First-principles data

At the DFT-PBEsol level, SnAuPd4 (C2/m, monoclinic) (uniaxial strain ε = -0.75% along [001]) shows a lowest optical phonon at the zone centre (negative if imaginary) of 97.30 cm⁻¹.
As measured, Ti3N4 (I-43d) has a bulk modulus of 290 GPa (X-ray P-V equation of state in a diamond anvil cell). At the PET-OMAD-S (machine-learned potential) level, Ti3N4 (trititanium tetranitride) (R-3m, rhombohedral) shows a bulk modulus of 227 GPa.
According to vdW-DF-cx, ZnZrO3 (zinc zirconate) (R-3, rhombohedral) has an electron effective mass of 2.04 electron masses.
According to AM05, NaScTe2 (P-42_1m, tetragonal) has a lowest optical phonon at the zone centre (negative if imaginary) of -66.38 cm⁻¹.
According to DFT-PBEsol, Sn6STe5 (P-3m1, trigonal) has a bulk modulus of 49 GPa.
According to DFT-r2SCAN, ZnCaK2STe2 (Cm, monoclinic) has a density of 3.330 g/cm³, a mean distance to the nearest neighbour of 2.737 Å, a lattice constant a of 14.94 Å, a lattice constant b of 4.501 Å, a lattice constant c of 8.250 Å and a β of the conventional cell of 122.1 °.
At the HSE06+D3(BJ) level, Ca2ICl3 (Cm) shows a bulk modulus of 18 GPa.
According to HSE12, MoGaO4 (I41md) has a volume of 10 Å³ per atom.
At the AM05 level, Ag4Au (Immm, orthorhombic) shows a density of states within about 0.2 eV of the Fermi level of 0.235 states/eV per atom.
At the r2SCAN+D3(BJ) level, ZnSr2O3 (Immm, orthorhombic) shows a calculated smallest direct gap of 3.068 eV.
According to r2SCAN+rVV10+SOC, Ti2ZrN (Cmmm, orthorhombic) (lattice fixed to that of ZrTi2O) has a calculated band gap of 0.0 eV.
According to DFT-PBEsol, InRhHf4 (P4/mmm, tetragonal) has a density of states within about 0.2 eV of the Fermi level of 0.691 states/eV per atom, a shear modulus (Hill average) of 55.17 GPa, a Young's modulus (Hill average) of 145.1 GPa, an elastic constant C11 of 208.0 GPa, an elastic constant C12 of 88.25 GPa and an elastic constant C13 of 112.6 GPa.
As measured, BaSiN2 (Cmce) has a volume of 15.09 Å³/atom (150 K, diffraction). At the MS-PBEl level, BaSiN2 (Cmce, orthorhombic) shows a volume of 15 Å³ per atom.
According to DFT-r2SCAN, AlWNb6 (Pm-3, cubic) has a formation energy of -0.1 eV per atom.
According to vdW-DF3-opt1, MgAu3B (Pm-3m) has a volume of 17 Å³ per atom.
According to DFT-r2SCAN, Mg4S5O3 (R3) has a density of 2.824 g/cm³, a mean distance to the nearest neighbour of 1.937 Å, a lattice constant a of 7.997 Å, a lattice constant c of 9.732 Å, a mean distance from O to its nearest neighbour of 1.740 Å and a mean distance from S to its nearest neighbour of 1.867 Å.
Experimentally, PtS (P42/mmc) has an optical gap of 1.4 eV (at an unstated temperature, by diffuse reflectance). According to DFT-HSE06, PtS (P42/mmc) has a calculated smallest direct gap of 1.719 eV.
At the GAM level, BiScO3 (Cc, monoclinic) ((001)-plane biaxial strain: +3%) shows a calculated smallest direct gap of 2.982 eV.
According to PBEsol+SOC, Re2CoSn3 (Cmmm) (on the lattice of Mn2CoSn3) has a largest orbital moment on one atom, in size of 0.141 μB.
Measurements on unstrained SrHfO3 (Pnma) find a static permittivity of 31 (ceramic, at 1 MHz). At the DFT-r2SCAN level, tetragonal strontium hafnium oxide (I4/mcm, tetragonal) (+3% (001) biaxial strain, out-of-plane dimension fixed) shows a static dielectric constant of 116.
At the DFT-PBEsol level, Nb2N (niobium subnitride) (P6_3/mmc, hexagonal) shows a resistivity times mean free path, ρλ (along c) of 27.09 10⁻¹⁶ Ω m².
According to AM05, NiAlP (F-43m) has an elastic Debye temperature of 459.3 K.
At the r2SCAN+rVV10 level, Pb3SnSeS3 (Cm) shows a volume of 26 Å³ per atom.
At the DFT-PBEsol level, GaMnInF6 (P312, trigonal) ((0001)-plane biaxial strain: +3%) shows a largest spin moment on one atom of 4.384 μB, an energy relative to the unstrained cell of 8.334 meV/atom and a mean in-plane stress, positive in tension of 2.754 GPa.